DFT results

LDA predicts that Cd_{Al} (12-fold site) in Al3CoMn2 [P4/mmm] (1 in 12) has a density of states within about 0.4 eV of the Fermi energy of 0.510 states/eV per atom, a spin polarization near the Fermi level of -28.14 %, a total spin magnetic moment of the cell of 19.51 μ_B and a maximum site-projected spin moment of 2.621 μ_B.

HSE06 predicts that neutral Sc_{Nb} in ZnNbSc2 [P4/mmm] (32-atom cell) has a density of states within about 0.4 eV of the Fermi energy of 0.631 states/eV per atom.

PBEsol gives Zr_{Hf} (next to 10 Hf and 2 Si) in Hf8Si [I4/mmm] (1 in 24) a density of states within about 0.4 eV of the Fermi energy of 0.987 states/eV per atom.

r2SCAN+rVV10+SOC gives neutral V_{Zr} in InNiRhZr [F-43m] (32-atom cell) a density of states within about 0.4 eV of the Fermi energy of 0.740 states/eV per atom.

r2SCAN gives Zn4Ag4Au5 [I4/m] a density of states within about 0.4 eV of the Fermi energy of 0.274 states/eV per atom.

r2SCAN predicts that neutral H_{i} in Pt7Ir [Fm-3m] (32-atom cell) has a density of states within about 0.4 eV of the Fermi energy of 1.384 states/eV per atom.

r2SCAN+rVV10 predicts that Cd substituting for Fe in tetragonal Fe2B [I4/mcm] (1 in 16) has a density of states within about 0.4 eV of the Fermi energy of 0.437 states/eV per atom, a spin polarization near the Fermi level of -43.75 %, a total spin magnetic moment of the cell of 34.4 μ_B and a maximum site-projected spin moment of 2.617 μ_B.

HSE06 predicts that CuY3Mg3Ge2 [P-62m] has a density of states within about 0.4 eV of the Fermi energy of 0.257 states/eV per atom.

PBEsol predicts that In_{V} in CV2 [P-3m1] (1 in 18) has a density of states within about 0.4 eV of the Fermi energy of 0.615 states/eV per atom.

HSE06 gives W_{V} in L12 Rh3V (1 in 8) a density of states within about 0.4 eV of the Fermi energy of 0.417 states/eV per atom.

WC gives Si_{In} (site 1 of 2) in indium antimonide-IV [Cmcm] (1 in 12) a density of states within about 0.4 eV of the Fermi energy of 0.420 states/eV per atom.

N12 gives Rh6VMg5 [Cmmm] a density of states within about 0.4 eV of the Fermi energy of 0.500 states/eV per atom.

HSE06 predicts that Sc3ZnAl3Si2 [P-62m] has a density of states within about 0.4 eV of the Fermi energy of 0.360 states/eV per atom.

PBEsol predicts that Si substituting for Mo in MoAs2 [C2/m] (1 in 12) has a density of states within about 0.4 eV of the Fermi energy of 0.429 states/eV per atom.

r2SCAN gives Cr3W [Fm-3m] (remark: doubtful: a missing or small moment may come from starting with too little spin, or none) a density of states within about 0.4 eV of the Fermi energy of 0.698 states/eV per atom.

PBEsol gives CoNi [P-3m1] a density of states within about 0.4 eV of the Fermi energy of 1.080 states/eV per atom, a spin polarization near the Fermi level of -62.42 % and a maximum site-projected spin moment of 1.663 μ_B. In experiments on CoNi (alloy, Fm-3m), the ordered moment is 1.8 μB (for Co, neutron diffuse scattering).